Crystal & Symmetry & Case & Method & Remark & Result & experimental value \\
\hline
ordered Hf$_{0.5}$Zr$_{0.5}$GeO$_{4}$ & Cm, monoclinic & - & HSE06 hybrid DFT & - & cell volume per atom 12.2 Å³/atom & - \\
Sn$_{3}$ScC$_{3}$N & Pm, monoclinic & - & DFT-LDA & - & hole conductivity effective mass (directional harmonic mean) 0.395 m0 & - \\
Y$_{2}$BaO$_{4}$ & Cmcm, orthorhombic & - & HSE06 hybrid DFT & - & calculated band-gap energy 4.43 eV & - \\
ordered BaMg$_{0.5}$Cd$_{1.5}$Ge$_{2}$ & C222, orthorhombic & +0.5% (001) biaxial strain & r2SCAN meta-GGA & - & strain energy per atom 0.383 meV atom⁻¹; ⟨σ$_{∥}$⟩ (tension positive) 0.425 GPa & - \\
GaMo$_{2}$C & P-6m2, hexagonal & - & TPSS & - & cell volume per atom 13.0 Å³/atom & - \\
Zn$_{2}$AgTa & P4mm, tetragonal & - & vdW-DF2 & - & DOS within ~0.2 eV of E$_{F}$ 0.348 states/eV per atom; mean magnitude of the group velocity on the Fermi surface 6.373 10⁵ m/s & - \\
W$_{3}$V & Immm, orthorhombic & - & SevenNet-0 (machine-learned potential) & - & lowest zone-centre optic mode frequency (negative when imaginary) 83.59 cm-1 & - \\
LuGaTe3 & Cmc21 & - & r²SCAN+D3(BJ) & - & density 6.333 g cm⁻³; nearest-neighbor distance averaged over all atoms 2.690 Å; unit cell dimension a 4.217 Å; b-axis lattice constant 22.30 Å; c lattice constant 6.999 Å; mean distance d$_{avg}$ of the 6 nearest atoms from the Lu site 3.006 Å & - \\
ordered Ba$_{0.5}$Sr$_{0.5}$In & P4/mmm, tetragonal & - & HSE06 hybrid DFT & - & DOS within ~0.2 eV of E$_{F}$ 0.445 states/eV per atom; mean magnitude of the group velocity on the Fermi surface 7.532 10⁵ m/s & - \\
CsLiMgS2 & I-4m2 & - & PBEsol on HSE06 bands + SOC & doubtful: the result may have an error that comes from the set-up or the analysis & isotropic average of the electron mobility at T = 300 K 51.65 cm2/V·s; 300 K electron mobility parallel to the basal plane 54.67 cm2/V·s; μ$_{e}$ along c at 300 K 45.62 cm2/V·s & - \\
ordered Cd$_{0.6}$Zn$_{0.4}$Se$_{0.2}$Te$_{0.8}$ & I-4m2, tetragonal & - & r2SCAN meta-GGA & - & heat of formation -0.58 eV atom⁻¹ & - \\
Ca$_{2}$Sr$_{6}$N$_{4}$Se & R3m, rhombohedral & -0.8% (0001) biaxial strain & r2SCAN meta-GGA & - & cell volume per atom 26.5 Å³/atom & - \\
Zn$_{3}$Ba$_{2}$ & R-3m, rhombohedral & - & DFT (PBEsol) & - & DOS within ~0.2 eV of E$_{F}$ 1.085 states/eV per atom; Voigt–Reuss–Hill shear modulus 5.75 GPa; E$_{VRH}$ 16.01 GPa; stiffness matrix element C11 37.47 GPa; stiffness matrix element C12 19.63 GPa; stiffness matrix element C13 22.51 GPa & - \\
Cu$_{2}$Ge & Fm-3m, cubic & - & r²SCAN+D3(BJ) & - & DOS within ~0.2 eV of E$_{F}$ 0.361 states/eV per atom; mean magnitude of the group velocity on the Fermi surface 10.92 10⁵ m/s & - \\
In$_{4}$AsP$_{2}$Te & Cmmm, orthorhombic & - & DFT (PBEsol) & - & Θ$_{D}$ (elastic) 273.6 K & - \\
SnCuY$_{2}$ & P4/mmm, tetragonal & lattice parameters set to Y$_{2}$AgSn values & DFT (PBEsol) & - & in-plane ρ$_{0}$ × λ (⊥ c) 14.38 10⁻¹⁶ Ω m²; ρ$_{0}$ × λ (∥ c) 18.47 10⁻¹⁶ Ω m² & - \\
ordered In$_{0.6}$Ga$_{0.4}$P$_{0.4}$Sb$_{0.6}$ & R3m, rhombohedral & - & r2SCAN meta-GGA & - & heat of formation -0.21 eV atom⁻¹ & - \\
AgScO$_{2}$ & P6$_{3}$/mmc, hexagonal & - & vdW-DF-cx & - & cell volume per atom 13.7 Å³/atom & - \\
ordered Ga$_{0.25}$Al$_{0.75}$N & P-4m2, tetragonal & +2% (100) biaxial strain & HSE06 hybrid DFT & - & calculated band-gap energy 4.29 eV & Ga0.25Al0.75N (alloy, wurtzite, P63mc): band gap = 5.25 eV (film, 300 K, deep-UV photoluminescence) \\
CaAg2Ge2 & I4/mmm & +1% uniaxial strain along [110] & HSE06 hybrid DFT & - & calculated band-gap energy 0.00 eV & - \\
ZnLiRbSe$_{2}$ & I-4m2, tetragonal & - & TASK & doubtful & hole conductivity effective mass (directional harmonic mean) 0.877 m0 & - \\
RuTi$_{2}$Si$_{2}$ & Immm, orthorhombic & - & PET-OMat-S (machine-learned potential) & - & lowest zone-centre optic mode frequency (negative when imaginary) 140.3 cm-1 & - \\
SnSiO4 & P-421m & - & HSE06 hybrid DFT & - & calculated band-gap energy 4.06 eV & - \\
Ga$_{2}$S$_{2}$Te & I4$_{1}$md, tetragonal & - & DFT (PBEsol) & doubtful & lattice thermal conductivity κ$_{L}$ along c at 300 K 3.028 W m⁻¹ K⁻¹ & - \\